crystal & space group & system & lab value & theory & remark & energy of formation [eV/atom] \\
\hline
Pb2Se3Sn & Immm, No. 71 & - & - & PBE & doubtful: it includes the strain energy of another functional's geometry & -0.52 \\
LuMg8Rb2Sb8Y & C2/m, No. 12 & - & - & PBEsol & - & -0.54 \\
Au4In2Rb & I4/mcm, No. 140 & - & - & PET-OMat-S (machine-learned potential) & - & -0.26 \\
CsScBr3 & Pm-3m & - & - & PBE & - & -1.70 \\
Na4B2O5 & C2/c & - & - & r2SCAN & doubtful: it includes the strain energy of another functional's geometry & -2.25 \\
AlAs2Ga2Sb & Imm2, No. 44 & - & - & PBEsol & - & -0.24 \\
Ag6I8LiNa & F-43m, No. 216 & - & - & SCAN & doubtful: it includes the strain energy of another functional's geometry & -0.65 \\
Ge3SSeTe & P3m1 & sheet, 1 layer & - & rev-vdW-DF2 & - & -0.10 \\
La2O6ScTi & I4/m, No. 87 & - & - & PBEsol & doubtful & -3.42 \\
eta-AuSn4 & Ccce, No. 68 & - & AuSn4 (phase not stated): formation enthalpy -9.25 kcal/mol (298.15 K) & PBE & - & -0.07 \\
LaPt3Zn2 & Cmmm, No. 65 & - & - & r2SCAN & doubtful: it includes the strain energy of another functional's geometry & -0.87 \\
Al2N3Y & Cmc2_1, No. 36 & - & - & PBE & doubtful: it includes the strain energy of another functional's geometry & -1.45 \\
L21 MnNi2Sn & - & - & formation enthalpy -118.8 kJ/mol, or -0.3078 eV/atom (298 K, direct reaction calorimetry) & LDA & doubtful: it includes the strain energy of another functional's geometry & -0.09 \\
InNi2Sb & Pmn2_1, No. 31 & - & - & PBEsol & - & -0.20 \\
Hf2S & P63/mmc & - & - & PBEsol & - & -1.13 \\
Co2PtNi2 & R3m & - & - & MACE-MPA-0 (machine-learned potential) & - & 0.03 \\
Hf8Al3Ge & P422 & - & - & TPSS & doubtful: it includes the strain energy of another functional's geometry & -0.39 \\
GeRh & Pnma, No. 62 & - & formation enthalpy -110 kJ/mol (by direct synthesis calorimetry) & PBE & doubtful: it includes the strain energy of another functional's geometry & -0.52 \\
O6SnTi2 & C222, No. 21 & - & - & r2SCAN & - & -2.61 \\
AlAs3GaIn & Imm2, No. 44 & - & - & MACE-MPA-0 (machine-learned potential) & - & -0.34 \\
O2Ti(B) & C2/m, No. 12 & - & TiO2 (P42/mnm): formation enthalpy -943.9 kJ/mol (298 K, CODATA review of thermochemical data) & LAK & doubtful: it includes the strain energy of another functional's geometry & -3.42 \\
Ce3HfO8 & Pm-3m, No. 221 & - & - & PBE & - & -3.43 \\
Ca2O6SnTi & R3, No. 146 & - & - & LDA & doubtful: it includes the strain energy of another functional's geometry & -3.01 \\
alpha-CdO4S & - & - & formation enthalpy -933 kJ/mol (orthorhombic, 298 K) & MACE-MPA-0 (machine-learned potential) & - & -1.54 \\
Ga4In4SSe7 & P3m1, No. 156 & - & - & PBE+D3(BJ) & - & -0.51 \\
InAl2BP4 & P3m1 & - & - & LDA & doubtful: it includes the strain energy of another functional's geometry & -0.21 \\
Ga2Te5 & I4/m, No. 87 & - & - & r2SCAN & doubtful: it includes the strain energy of another functional's geometry & -0.29 \\
GeO6SiSn & P2, No. 3 & - & - & LDA & - & -2.15 \\
As2CuGd & P4/nmm, No. 129 & - & - & PBE & - & -0.84 \\
Ag2CdSc3Sn3 & Amm2, No. 38 & - & - & PBEsol & - & -0.48 \\
CoAgAl2 & P4/mmm & - & - & PBE & - & -0.33 \\
AlGaSb2 & P3m1, No. 156 & - & - & PBE & doubtful: it includes the strain energy of another functional's geometry & -0.16 \\